Calculated properties

Crystal	Symmetry	Functional	Remark	Result	measured
stoiberite (V2Cu5O10)	-	r²SCAN+U	-	largest local moment 0.65 μ_B; saturation magnetic polarisation Js 0.00 T; ferromagnetic stabilization energy relative to the lowest competing magnetic order -16 meV per magnetic atom	-
orthorhombic Fe4Ho3Ge4	Immm	r2SCAN	4f moments left out	largest local moment 2.66 μ_B; saturation magnetic polarisation Js 0.00 T; abs((N_↑ − N_↓)/(N_↑ + N_↓)) at EF 0.00 %; ferromagnetic stabilization energy relative to the lowest competing magnetic order -81 meV per magnetic atom	-
tetragonal PtCo4	I4/m	r2SCAN	-	largest local moment 2.04 μ_B; saturation magnetic polarisation Js 1.58 T; abs((N_↑ − N_↓)/(N_↑ + N_↓)) at EF 73 %; ferromagnetic stabilization energy relative to the lowest competing magnetic order 102 meV per magnetic atom	-
trigonal V4Al2O9	P-3c1	HSE06	the magnetic order is undecided	largest local moment 1.49 μ_B; saturation magnetic polarisation Js 0.00 T; ferromagnetic stabilization energy relative to the lowest competing magnetic order -22 meV per magnetic atom	-
gamma-FeNaO2	-	r²SCAN+U	-	largest local moment 3.70 μ_B; saturation magnetic polarisation Js 0.00 T; ferromagnetic stabilization energy relative to the lowest competing magnetic order -289 meV per magnetic atom	FeNaO2 (R-3m): saturation moment per atom 1.25 μB (in a saturating field, pulsed-field magnetization to 25 T); FeNaO2 (β, Pna21): ordered moment 4.2 μB (for Fe, 290 K)
trigonal Zr2Y3N4	P-3m1	r2SCAN	-	largest local moment 0.12 μ_B; saturation magnetic polarisation Js 0.00 T; abs((N_↑ − N_↓)/(N_↑ + N_↓)) at EF 0.00 %	-
tetragonal CoFeMn6	P4/mmm	r2SCAN	-	largest local moment 3.58 μ_B; saturation magnetic polarisation Js 1.01 T; abs((N_↑ − N_↓)/(N_↑ + N_↓)) at EF 31 %; ferromagnetic stabilization energy relative to the lowest competing magnetic order -183 meV per magnetic atom	-
monoclinic RuLuSr2O6	P2_1/c	HSE06	-	largest local moment 1.66 μ_B; saturation magnetic polarisation Js 0.00 T; ferromagnetic stabilization energy relative to the lowest competing magnetic order -25 meV per magnetic atom	ordered moment 2.1 μB (powder, for Ru, neutron diffraction)
β-Mn2V2O7	C2/m	r²SCAN+U	-	largest local moment 4.14 μ_B; saturation magnetic polarisation Js 0.83 T; ferromagnetic stabilization energy relative to the lowest competing magnetic order 1 meV per magnetic atom	Mn2V2O7 (alpha, triclinic, P-1): ordered moment 5.19 μB (single crystal, for Mn, 4 K, single-crystal neutron diffraction refinement)
tetragonal Rh4Cr	I4/m	r2SCAN	-	largest local moment 2.74 μ_B; saturation magnetic polarisation Js 0.30 T; abs((N_↑ − N_↓)/(N_↑ + N_↓)) at EF 32 %; ferromagnetic stabilization energy relative to the lowest competing magnetic order 7.4 meV per magnetic atom	-
tetragonal Th4Ge3N2	I4/mmm	r2SCAN	the magnetic order is undecided	largest local moment 0.19 μ_B; saturation magnetic polarisation Js 0.04 T; abs((N_↑ − N_↓)/(N_↑ + N_↓)) at EF 21 %; ferromagnetic stabilization energy relative to the lowest competing magnetic order 0.4 meV per magnetic atom	-
orthorhombic Ga2CuTi3	Cmmm	r2SCAN	-	largest local moment 0.80 μ_B; saturation magnetic polarisation Js 0.00 T; abs((N_↑ − N_↓)/(N_↑ + N_↓)) at EF 0.00 %; ferromagnetic stabilization energy relative to the lowest competing magnetic order -6 meV per magnetic atom	-
orthorhombic BiAu5Rb12	Immm	r2SCAN	the magnetic order is undecided	largest local moment 0.10 μ_B; saturation magnetic polarisation Js 0.02 T; abs((N_↑ − N_↓)/(N_↑ + N_↓)) at EF 28 %	-
cubic V4SiTe4Se4	F-43m	r2SCAN	-	largest local moment 1.89 μ_B; saturation magnetic polarisation Js 0.28 T; abs((N_↑ − N_↓)/(N_↑ + N_↓)) at EF 94 %; ferromagnetic stabilization energy relative to the lowest competing magnetic order 15 meV per magnetic atom	-
orthorhombic GaPtEu	Pnma	r2SCAN	-	largest local moment 6.71 μ_B; saturation magnetic polarisation Js 0.00 T; abs((N_↑ − N_↓)/(N_↑ + N_↓)) at EF 0.00 %; ferromagnetic stabilization energy relative to the lowest competing magnetic order -5 meV per magnetic atom	-
alpha-MnTe	P63/mmc	r2SCAN	-	largest local moment 4.38 μ_B; saturation magnetic polarisation Js 0.00 T; ferromagnetic stabilization energy relative to the lowest competing magnetic order -151.1 meV per magnetic atom	ordered moment 5 μB (NiAs type, for Mn)